Crystal	Space group	measured	Method	Formation energy [eV per atom]
KScSeS	R-3m	-	r²SCAN+rVV10	-1.97
NiAs-type TiSb	P63/mmc	formation enthalpy -140.6 kJ/mol (combustion calorimetry)	r2SCAN	-0.57
Pt2Si	I4/mmm, No. 139	formation enthalpy -190 kJ/mol (298.15 K, calorimetry)	r²SCAN+rVV10	-0.75
Na2Sr2PbO5	C2/m	-	r2SCAN	-2.04
SrGa2Sb2O7	R32, No. 155	-	r2SCAN	-2.01
RbGeAsI6	R3, No. 146	-	r2SCAN	-0.55
(H3O)LiSO4	R3, No. 146	-	r2SCAN	-1.43
SrMgIn	Pnma, No. 62	-	r2SCAN	-0.42
ordered Ba0.5Sr0.5Al4	P4/mmm, No. 123	-	r2SCAN	-0.27
TaSbO4	P-1	-	r2SCAN	-2.42
Mg6SbPN2	Imm2	-	r2SCAN	-0.80
Sr5Sn3TeBr14	Imm2	-	r2SCAN	-1.78
Sr2PtGaGe2	Fmmm, No. 69	-	r²SCAN+rVV10	-0.80
BaMgF4	Cmc21, No. 36	-	r²SCAN+rVV10	-4.06
FeSi-type CoSi	-	formation enthalpy -100 kJ/mol (298 K)	r2SCAN	-0.48
TlCaSbTe3	C2/m, No. 12	-	rev-vdW-DF2	-0.69